Calculated properties

* InN (F-43m), +2.4% uniaxial strain along [111]: DFT (PBEsol) total energy per atom referenced to zero strain 5.551 meV atom⁻¹, uniaxial stress σ (positive in tension) 4.873 GPa
* tetragonal MgY2SiO6 (I4/m, no. 87): hybrid DFT (HSE06) mean atomic volume 10.1 Å³/atom
* tetragonal Au2AgIn2Sn (P-4m2, no. 115): DFT (r2SCAN) near-Fermi-level density of states (DOS, window half-width ≈ 0.2 eV) 0.334 states/eV per atom, free-carrier plasma energy averaged over all directions 6.420 eV, basal-plane Drude plasma energy ħω_p 6.808 eV, ωp ∥ c 5.564 eV, direction-averaged resistivity scaling figure of merit (ρ0λ) 13.02 10⁻¹⁶ Ω m², basal-plane resistivity scaling figure of merit (ρ0λ) 11.76 10⁻¹⁶ Ω m²
* V5Ir (Cmmm): hybrid DFT (HSE06) E_f -0.41 eV per atom
* trigonal Si2CGe (P3m1, no. 156), +0.8% equibiaxial strain in (0001): vdW-DF3-opt1 mean atomic volume 15.4 Å³/atom
* Y2ScZrP4 (P2/m): revTPSS near-Fermi-level density of states (DOS, window half-width ≈ 0.2 eV) 0.218 states/eV per atom
* Ta2GaC MAX phase (P63/mmc, no. 194), ε_[1-100] = +1.2%, uniaxial: hybrid DFT (HSE06) calculated bandgap 0.00 eV
* cubic ScPdCoGa (F-43m, no. 216): WC (remark: not the ground state) mean atomic volume 14.4 Å³/atom
* monoclinic K2GaInO4 (P2/m, no. 10): DD-RSH-CAM+SOC calculated minimum direct band gap 5.800 eV
* orthorhombic CaCu2 (Imma, no. 74), using the CaAu2 cell parameters: hybrid DFT (HSE06) near-Fermi-level density of states (DOS, window half-width ≈ 0.2 eV) 0.334 states/eV per atom
* tetragonal FeBe3 (P4/mmm, no. 123), ε_[110] = +0.8%, uniaxial: rev-vdW-DF2 (remark: not the ground state) mean atomic volume 8.4 Å³/atom
* cubic VRh (Pm-3m, no. 221): hybrid DFT (HSE06) E_f -0.51 eV per atom
* rhombohedral PdNi2Sn4 (R-3m, no. 166), 8 GPa: HSE12 mean atomic volume 17.7 Å³/atom
* AlVO4 (F-43m), +2% biaxial strain in the (001) plane, other dimensions held: DFT (LDA) (remark: without LO-TO splitting) highest Γ-point phonon frequency 996 cm^-1
* HfPt2B2 (I4/mmm): MACE-MPA-0 (machine-learned potential) (remark: doubtful: the cell is unstable against strain in DFT) C11 190.0 GPa, C12 314.9 GPa, C13 158.8 GPa, C33 363.9 GPa, C44 91.93 GPa
* orthorhombic VWIrNi (Pmmm, no. 47): PET-OMat-S (machine-learned potential) E_f -0.25 eV per atom
* monoclinic CdHg3O4 (Pm, no. 6), -2% equibiaxial strain in (010): r2SCAN+D3(BJ) lowest optical phonon frequency at Γ (imaginary shown as negative) -81.58 cm^-1
* cubic RuPdZnGa (F-43m, no. 216): DFT (r2SCAN) near-Fermi-level density of states (DOS, window half-width ≈ 0.2 eV) 0.327 states/eV per atom, mean Fermi velocity ⟨vF⟩ 6.638 10⁵ m/s, free-carrier plasma energy averaged over all directions 5.605 eV, direction-averaged resistivity scaling figure of merit (ρ0λ) 11.79 10⁻¹⁶ Ω m²
* monoclinic Cd3InGa2Sb3S3 (Cm, no. 8): hybrid DFT (HSE06) mean atomic volume 28.3 Å³/atom
* orthorhombic Zr2MgIn (Cmmm, no. 65): DFT (PBEsol) VRH Poisson's ratio 0.294, longitudinal sound velocity vl (polycrystalline) 4.806 km/s, polycrystalline transverse sound velocity 2.598 km/s, ΘD (elastic) 311.6 K
* HgO (I4/m): DFT (PBEsol) (remark: without LO-TO splitting) highest Γ-point phonon frequency 565 cm^-1
* cubic NbTiMo2 (F-43m, no. 216): DFT (PBEsol) (remark: without LO-TO splitting) highest Γ-point phonon frequency 274 cm^-1
* orthorhombic Cd4STe3 (Amm2, no. 38): DFT (r2SCAN) E_f -0.60 eV per atom
* tetragonal MnCoS2 (P-4m2, no. 115): rev-vdW-DF2 mean atomic volume 16.1 Å³/atom
* monoclinic ZrMoS4 (Pm, no. 6): r2SCAN+D3(BJ) (remark: without LO-TO splitting) highest Γ-point phonon frequency 391 cm^-1
* hexagonal Ga2TeSe (P-6m2, no. 187), +2.4% strain along [11-20], no Poisson relaxation: vdW-DF2 (remark: doubtful: the k-points may have missed a band edge, or a crossing of bands) calculated minimum direct band gap 0.522 eV [lab value: GaTe0.5Se0.5 (alloy, monoclinic, C2/m): band gap = 1.8 eV (nanostructure, photoluminescence)]
* trigonal HfW2O8 (hafnium tungstate) (P-3m1, no. 164): vdW-DF-C09 calculated bandgap 3.63 eV
* trigonal RaMgAsH (P3m1, no. 156): DFT (r2SCAN) lowest optical phonon frequency at Γ (imaginary shown as negative) 87.61 cm^-1
* LaZn3Si (I4mm): DFT (r2SCAN) near-Fermi-level density of states (DOS, window half-width ≈ 0.2 eV) 0.258 states/eV per atom, free-carrier plasma energy averaged over all directions 3.906 eV, basal-plane Drude plasma energy ħω_p 4.340 eV, ωp ∥ c 2.844 eV, direction-averaged resistivity scaling figure of merit (ρ0λ) 21.84 10⁻¹⁶ Ω m², basal-plane resistivity scaling figure of merit (ρ0λ) 18.83 10⁻¹⁶ Ω m²
* hexagonal YRuGa (P-6m2, no. 187): BEEF-vdW (remark: without LO-TO splitting) highest Γ-point phonon frequency 223 cm^-1
* rhombohedral Mg3Sc2O6 (R3m, no. 160): MACE-MPA-0+D3(BJ) (machine-learned potential) compression modulus 135 GPa
* cubic SrCaSi (F-43m, no. 216): DFT (PBEsol) mean atomic volume 32.7 Å³/atom [lab value: SrCaSi (Pnma): volume = 30.63 Å³/atom (diffraction)]